Simulation summary

3C-silicon carbide, +2% (111) biaxial strain | GFN1-xTB (tight binding) | elastic strain energy: 13.36 meV/atom | average in-plane normal stress (+ tensile, − compressive): 9.193 GPa
Rb₃MnCu₂F₉ (space group P4/mmm) | PBE+U | lattice parameter a: 4.218 Å | c-axis length: 12.50 Å
Se (space group Pbam) | DFT (LDA) (remark: doubtful: it relaxed to a cell whose proportions differ from the given one's by over 8%) | volume: 22.3 A^3/atom; vs experiment: Se (P21/c): volume 29.25 Å³/atom (150 K, diffraction)
germanium-III | GFN1-xTB (tight binding) | polycrystalline shear modulus in the Voigt-Reuss-Hill approximation: 37.96 GPa | Hill-averaged Young's modulus: 93.68 GPa | C11: 134.0 GPa | C12: 35.04 GPa | C13: 32.46 GPa; vs experiment: Ge (Fd-3m): shear modulus 54.8 GPa, Young's modulus 132 GPa
Mg₃Zn₃SSe₅ (space group Cm) | DFT (LDA) | calculated direct gap E_g,dir: 1.750 eV
YCu2In (space group Fm-3m), on the lattice of ScCu2In | DFT (PBE) | average nearest-neighbour interatomic distance: 2.784 Å | average nearest-neighbor distance at the 8-coordinate Y site: 2.784 Å
CoNiSi₄ (space group R3̄m), +2% (101̄0) biaxial strain | CHGNet 0.3.0 (machine-learned potential) | volume: 13.2 A^3/atom
TaNbCN (space group P3m1), -1.2% (0001) biaxial strain | DFT (PBE) | volume: 13.5 A^3/atom
In2GaAlO6 (space group P-6m2), -3% biaxial strain in the (0001) plane | MACE-MPA-0 (machine-learned potential) | elastic strain energy: 21.26 meV/atom | average in-plane normal stress (+ tensile, − compressive): -10.36 GPa
MnBi₂Te₄ (space group R3̄m), ε_[112̄0] = +3%, uniaxial | PBE+D3(BJ) (remark: not the ground state) | volume: 30.8 A^3/atom; vs experiment: unstrained MnBi2Te4 (R-3m): volume 31.69 Å³/atom (diffraction)
ZrTi₂VC₄ (space group Pmmm) | PBE+SOC | density of electronic states g(E) within roughly 0.2 eV on either side of the Fermi level: 0.322 states/eV per atom
CdGePSb (space group R3m), keeping the CdGePAs lattice | rev-vdW-DF2 | average Fermi velocity: 3.866 10⁵ m/s
GePbCSn (space group P3m1), -1.5% (0001) biaxial strain | DFT (PBEsol) | lattice parameter a: 3.927 Å | c-axis length: 6.789 Å | mass per unit volume: 7.520 g/cm3 | average nearest-neighbour interatomic distance: 2.324 Å | min. Ge–1NN distance: 2.554 Å | longest Ge–neighbour distance in the first coordination sphere: 2.730 Å
FeCo₃Pt₂ (space group P3m1) | DFT (PBEsol) | volume: 12.4 A^3/atom
CuCrC₂O₆ (space group R3̄) | PBE+U | lattice parameter a: 4.716 Å | c-axis length: 15.48 Å
Mg₂HfZrO₆ (space group P4/mmm) | DFT (PBEsol) (remark: without LO-TO splitting) | top zone-centre optical mode: 867 cm-1
GaAl₄As₅ (space group Cm) | DFT (r2SCAN) | volume: 22.8 A^3/atom
Li4SnSiP4 (space group Amm2), at 3 GPa | DFT (PBE) | calculated E_gap: 0.00 eV
Ga₄P₂AsSb (space group Pmm2) | DFT (PBE) (remark: doubtful: the gap is so narrow that the bands may be inverted) | effective mass of electrons: 0.03 mₑ
bismuth antimonide (space group R3m) | DFT (PBEsol) (remark: without LO-TO splitting) | top zone-centre optical mode: 121 cm-1
Hf₆CN₅ (space group C2/m), ε_[100] = +0.8%, uniaxial | PET-OMAD-S (machine-learned potential) | volume: 11.6 A^3/atom
CoZnOTe (space group R3m), +1% (0001) biaxial strain | optB86b-vdW | density of electronic states g(E) within roughly 0.2 eV on either side of the Fermi level: 0.513 states/eV per atom | average Fermi velocity: 2.356 10⁵ m/s
TaNb₂MoCo₈ (space group R3m), -2% (0001) biaxial strain | DFT (PBEsol) | relative change in the (0001) interplanar spacing: 1.468 %
RuCoSi₂ (space group P2₁) | DFT (PBEsol) | lattice parameter a: 4.560 Å | cell parameter along the b axis: 4.561 Å | c-axis length: 4.567 Å | mass per unit volume: 7.559 g/cm3 | average nearest-neighbour interatomic distance: 2.322 Å | β (conventional cell): 90.23 deg
NaVO₂ (space group C2/m) | DFT (r2SCAN) (remark: doubtful: it includes the strain energy of another functional's geometry) | formation enthalpy: -2.43 eV/atom
Pb₄C₃Ge (space group Amm2) | PBE+D3 | density of electronic states g(E) within roughly 0.2 eV on either side of the Fermi level: 0.192 states/eV per atom
HgZnS₂ (space group P6₃mc), +2.25% axial strain along [11̄00] at fixed cross-section | DFT (PBE) | calculated E_gap: 0.28 eV
niobium disulfide, isolated sheet | DFT (PBE) (remark: without LO-TO splitting) | top zone-centre optical mode: 376 cm-1
Cr₂Si₂O₇ (space group C2/m) | PBE+U | net spin moment: 0.00 Bohr magnetons per atom
body-centered cubic gold | DFT (PBEsol) | density of electronic states g(E) within roughly 0.2 eV on either side of the Fermi level: 0.281 states/eV per atom | average Fermi velocity: 14.06 10⁵ m/s
GeSi₂N₄ (space group Pm), +2.4% (100) biaxial strain | GFN1-xTB (tight binding) | calculated direct gap E_g,dir: 3.454 eV
InGa₃TeSe₃ (space group P3m1), +1% (0001) biaxial strain | hybrid DFT (HSE06) | calculated direct gap E_g,dir: 0.595 eV